Calculated properties

When rhombohedral Na2Pt3In in R-3m, No. 166 is calculated with r2SCAN, the computed bandgap is 0.00 eV.
When orthorhombic Ga2AlN3 in Cmc21, No. 36 is calculated with HSE06, the computed bandgap is 4.06 eV. In the lab, Ga2AlN3 (alloy, P63mc) shows a band gap of 4.09 eV (film, photoluminescence peak).
We ran r2SCAN on Bi8Zn16NbV7O48 in P1 and found that its enthalpy of formation is -1.93 eV atom⁻¹.
When Ag(SeO3)Cl in P-1 is calculated with r2SCAN+rVV10, the average volume per atom is 17.0 Å³ per atom.
When LiBa7W8O32 in I-4 is calculated with B3LYP, the enthalpy of formation is -2.76 eV atom⁻¹.
We ran r2SCAN on Cu2ZnSiS4 in Pc and found that its calculated density is 4.04 g/cm³, its decomposition energy ΔE_d (compound minus competing phases) is -17 meV/atom and its cohesive energy (E_coh) is 3.90 eV atom⁻¹. In experiments on Cu2ZnSiS4 (orthorhombic, Pmn21), the density is 3.964 g/cm³ (calculated from X-ray cell).
When hexagonal Sc3Mg2Pd3(10-10) in P63/mcm, No. 193 is calculated with the study of adsorption in the RPA (on RPBE's orbitals and structures), the RPA energy of atop CO relative to its most stable non-atop site is 0.04 eV.
We ran r2SCAN on TaV2W2Si10 in I4/mmm and found that its enthalpy of formation is -0.36 eV atom⁻¹.
When a neutral aluminum vacancy in cubic Ga7AlSb8 in F-43m, No. 216 is calculated with r2SCAN+rVV10, the change in total supercell magnetisation on introducing a vacancy is 0.00 μB.
When rhombohedral BiScTe3 in R3m, No. 160 is calculated with r2SCAN+rVV10, the electron DOS mass is 3.16 mₑ, the valence-band DOS effective mass is 0.64 mₑ, the minimum energy separation to the next conduction band for states near the CBM is 0.41 eV, the effective electron mass m_n* in the direction of lowest mass is 0.94 mₑ, the effective electron mass m_n* in the direction of largest mass is 1.29 mₑ and the magnitude of the exchange splitting of the conduction band edge is 0.00 eV.
When tetragonal CuAlSnSe4(105) in I-4, No. 82 is calculated with r2SCAN, the surface formation energy is 0.40 J/m².
When trigonal magnesium arsenide is calculated with HSE06, the average volume per atom is 21.2 Å³ per atom. In the lab, Mg3As2 (Pn-3m) shows a volume of 22.70 Å³/atom (diffraction).
We ran RPBE on cubic Pu3InN(111) in Pm-3m, No. 221 and found that its nitrogen adsorption energy calculated with the RPBE functional is -1.26 eV.
We ran r2SCAN on epsilon-iron (non-spin-polarized) and found that its computed bandgap is 0.00 eV. Measurements on Fe (Im-3m) find a band gap of 0 eV (a metal, no gap).
We ran r2SCAN on rhombohedral ZrGa8C7 in R-3m, No. 166 and found that its calculated density is 6.16 g/cm³, its decomposition energy ΔE_d (compound minus competing phases) is 389 meV/atom, its cohesive energy (E_coh) is 4.85 eV atom⁻¹ and its electronic DOS g(E_F) is 0.05 per eV per atom.
When tetragonal MnGa2 in P4/mmm, No. 123 is calculated with PBEsol, the average volume per atom is 15.3 Å³ per atom.
We ran PBEsol on Ga2BiSb in I-42d and found that its shear modulus of elasticity is 26 GPa and its Young's modulus E is 65 GPa.
We ran r2SCAN on orthorhombic TiGaGe in Cmcm, No. 63 and found that its enthalpy of formation is -0.45 eV atom⁻¹.
When the (001) surface of ZrTiSe4 in P2/m is calculated with r2SCAN+rVV10, the surface formation energy is 0.17 J/m².
When CsLaCdS3 in Cmcm is calculated with r2SCAN+rVV10, the average volume per atom is 30.5 Å³ per atom.
We ran r2SCAN on orthorhombic Y2Ir2Ga in Immm, No. 71 and found that its lowest antisite pair formation energy is 1.35 eV.
When rhombohedral Hg3In2Se6 in R3, No. 146 is calculated with HSE06, the enthalpy of formation is -0.47 eV atom⁻¹.
When hcp titanium(10-11) is calculated with r2SCAN, the r²SCAN adsorption energy of F is -3.161 eV.
We ran r2SCAN+rVV10 on rhombohedral PbSb2Te4 in R-3m, No. 166 and found that its shear modulus of elasticity is 21.9 GPa and its Young's modulus E is 53.7 GPa.